Crystal, Symmetry, System, Method, Theoretical minimum direct band gap [eV], experimental value
rhombohedral tin platinum sulfide Sn3PtS8, "R-3m, rhombohedral", -0.8% isotropic strain within the (0001) plane, HSE06@PBE, 1.829, -
alpha-AlLiO2, -, +2.4% isotropic strain within the (0001) plane, PBE, 5.647, -
tetragonal lithium platinum hydride Li2PtH4, "I4/mmm, tetragonal", -, PBE, 2.269, -
trigonal magnesium zinc sulfide MgZn3S4, "P3m1, trigonal", "(0001) biaxial strain, ε_∥ = +1.5%, ε_⊥ = 0", r2SCAN+D3(BJ), 2.817, "Zn0.75Mg0.25S (alloy, P63mc): band gap = 3.95 eV (film, 300 K, optical transmission)"
tetragonal magnesium tantalum oxide MgTa2O6, "P42/mnm, tetragonal", uniaxial strain ε = +0.8% along [001], PW91, 3.034, unstrained MgTa2O6 (P42/mnm): band gap = 4.28 eV (absorption edge in optical transmission)
HfSi3C4, P3m1, at 6 GPa, HSE06, 1.569, -
monoclinic Al2In2BAs5, "Cm, monoclinic", -3% isotropic strain within the (001) plane, HSE06@PBE, 1.111, -
monoclinic AlGa2PAs2, "Cm, monoclinic", -, PBE, 1.372, -
tetragonal titanium oxide TiO2, "P42/nmc, tetragonal", constrained to the HfO2 lattice, rVV10, 2.025, "unstrained TiO2 (anatase, I41/amd): smallest direct gap = 3.98 eV (experiment quoted from earlier work)"
orthorhombic HgSrPI, "Pmm2, orthorhombic", constrained to the SrHgPBr lattice, HSEsol, 1.446, -
Al3P2As, P3m1, on the lattice of Ga3P2As, GW (G0W0 from PBE), 3.224, -
cubic lithium hydride LiH, "Fm-3m, cubic", -3% isotropic strain within the (111) plane, r2SCAN, 3.595, -
cubic diamond (C), -, -, r2SCAN, 5.848, "smallest direct gap = 7.02 eV (diamond, single crystal, 295 K, reflectance)"
monoclinic indium gallium aluminum nitride In2GaAlN4, "Cm, monoclinic", uniaxial strain ε = +1.5% along [100], HSE06@PBE, 1.690, -
rhombohedral Mn2PBr, "R-3m, rhombohedral", -, PBE, 0.938, -
tetragonal LaOCl, -, -1.5% isotropic strain within the (001) plane, HSE06@PBE, 6.242, -